Computed values

1. Mg₂O₆PSb in Cmcm, #63: PET-OMat-S (machine-learned potential) volume 12.6 Å³/atom
2. Pb4HgSTe4 in I4mm: PET-OMat-S (machine-learned potential) volume 33.1 Å³/atom
3. barium strontium oxide BaSr₃O₄ in Cmmm, #65: PBEsol volume 17.9 Å³/atom
4. intermetallic Ti₄WIn₃ in P4/mmm, #123: MACE-MPA-0 (machine-learned potential) volume 18.6 Å³/atom
5. Cl₂FGe in I4/mmm, #139: PET-MAD-S 1.6 (machine-learned potential) volume 24.4 Å³/atom
6. alpha-NbO2 in I41/a, at 1.5 GPa: PET-MAD-S 1.6 (machine-learned potential) volume 11.6 Å³/atom [expt.: NbO2 (I41/a) at ambient pressure: volume = 11.72 Å³/atom (diffraction)]
7. NaBrF2 in R-3m: SCAN+rVV10 volume 17.3 Å³/atom
8. C10H6Se2 in P-1: rVV10 volume 11.6 Å³/atom [expt.: volume = 12.25 Å³/atom (298 K, diffraction)]
9. Cd₃Hg₃S₂Te₄ in P3m1, #156: PBEsol volume 31.2 Å³/atom
10. Hg₄Mg₄S₇Se in P3m1, #156: PBEsol volume 24.4 Å³/atom
11. SnGe2SiO8 in Cmmm: rigid-ion Morse (force field) volume 9.7 Å³/atom
12. hafnium tantalum silicide Hf₂Ta₃Si₄ in P2₁/c, #14: PET-OMat-S (machine-learned potential) volume 16.5 Å³/atom